DFT results

optB88-vdW predicts that TiGe2 [Cmcm] has a volume per atom of 17.0 Å³ per atom. When TiGe2 (Fddd) is measured, the volume is 15.97 Å³/atom (diffraction).
PBE+D3(BJ) predicts that Ta2O5 [Cmcm] has a volume per atom of 14.2 Å³ per atom. In the lab, Ta2O5 (Pmmm) shows a volume of 12.73 Å³/atom (diffraction).
PBEsol+U predicts that Li8TiGeO8 [Amm2] (cell parameters taken from Li8SiGeO8) (remark: doubtful) has a directionally averaged hole effective mass (harmonic mean) of 3.323 m_e.
DFT-PBE predicts that L10 CoPt [P4/mmm] has a longitudinal sound velocity v_l (polycrystalline) of 4.825 km/s, a transverse sound velocity v_t of the polycrystalline aggregate of 2.638 km/s and a Debye temperature from elastic constants of 368.0 K.
PBE+U gives Ag2CdVF8 [I-4] a volume per atom of 13.9 Å³ per atom.
DFT-PBEsol gives sarcopside-type Ni3P2O8 (remark: doubtful) a directionally averaged hole effective mass (harmonic mean) of 1.879 m_e.
HSE06@PBE gives rhombohedral perovskite KNbO3 (+1.6% isotropic strain within the (0001) plane) a calculated minimum direct band gap of 5.368 eV.
DFT (LDA) predicts that CsAu [Pm-3m] (-2.25% uniaxial strain along [111]) (remark: doubtful) has a ⟨ε_∞⟩ of 7.335 and an orientationally averaged refractive index in the long-wavelength limit of 2.708.
DFT-PBEsol gives CoAl4 [Ccce] a density of electronic states g(E) within roughly 0.2 eV on either side of the Fermi level of 0.665 states/eV per atom.
DFT-PBE predicts that Mn3SnN [R-3m] (at 16 GPa) has a density of electronic states g(E) within roughly 0.4 eV on either side of the Fermi level of 0.831 states/eV per atom and a largest atomic spin magnetic moment of 1.303 μB. In experiments on Mn3SnN (T1 tetragonal (c/a > 1)) at ambient pressure, the ordered moment is 3.5 μB (for Mn, Mn(III) site, approximate, preliminary data, neutron diffraction).
PBE+D3(BJ) gives CdO [F-43m] an a-axis length of 5.109 Å, a ρ_calc of 6.395 g/cm^3, an average nearest-neighbor distance ⟨d_NN⟩ of 2.212 Å and a d_min(Cd–any atom) of 2.212 Å. Experiment gives CdO (Fm-3m) a density of 8 g/cm³.
DFT-r2SCAN gives WZn3 [Pm-3m] a volume per atom of 14.0 Å³ per atom.
DFT-PBE gives ZrTi2Cr2N5 [R3m] a density of electronic states g(E) within roughly 0.2 eV on either side of the Fermi level of 0.362 states/eV per atom, a DOS spin polarization near E_F of -20.83 % and a largest atomic spin magnetic moment of 2.312 μB.
PET-OMAD-S (machine-learned potential) predicts that Ru4SnSi3 [R3] has a Hill shear modulus of 86.54 GPa, a polycrystalline Young's modulus (Hill) of 225.8 GPa, a C11 of 321.0 GPa, a C12 of 143.6 GPa, a C13 of 123.8 GPa and a C33 of 312.6 GPa.
DFT-PBEsol predicts that CdHgZnTe3 [P3m1] (-2.4% isotropic strain within the (0001) plane) has a volume per atom of 31.2 Å³ per atom.
PET-OMat-S (machine-learned potential) gives GaAlPSb [Pmm2] (cell parameters taken from GaAlAsSb) a Hill shear modulus of 33.80 GPa, a polycrystalline Young's modulus (Hill) of 80.62 GPa, a Poisson's ratio (Hill) of 0.193, a longitudinal sound velocity v_l (polycrystalline) of 4.796 km/s, a transverse sound velocity v_t of the polycrystalline aggregate of 2.959 km/s and a Debye temperature from elastic constants of 324.6 K.
DFT-r2SCAN predicts that cubic SrVO3 has a largest atomic spin magnetic moment of 1.001 μB.
DFT-PBE gives La2CoNi7Zn2 [P-6m2] (+3% biaxial strain in the (0001) plane) a calculated band gap E_g of 0.00 eV.
DFT-PBEsol predicts that NbW3O8 [C222] has a density of electronic states g(E) within roughly 0.4 eV on either side of the Fermi level of 0.261 states/eV per atom.
DFT-PBE gives Ce2FeAlO6 [P4/mmm] a density of electronic states g(E) within roughly 0.2 eV on either side of the Fermi level of 1.669 states/eV per atom, a DOS spin polarization near E_F of 68.98 % and a largest atomic spin magnetic moment of 1.818 μB.
r2SCAN+rVV10 predicts that Pb2HfSnO6 [P4/mmm] (cell parameters taken from Pb2TiSnO6) (remark: doubtful) has a CBM effective mass of 0.28 m_e.
MACE-MPA-0 (machine-learned potential) predicts that MgZn5S5Te [P3m1] has an E_f of -0.77 eV atom⁻¹.
CHGNet 0.3.0 (machine-learned potential) gives ZrNbCN [P4/mmm] (-1.5% uniaxial strain along [001], other dimensions held) (remark: without LO-TO splitting) a highest-frequency Γ mode without LO–TO splitting of 501 cm^-1.
DFT-PBE predicts that orthorhombic MnCoSi [Pnma] has a volume per atom of 11.9 Å³ per atom. In the lab, it shows a volume of 12.34 Å³/atom (diffraction).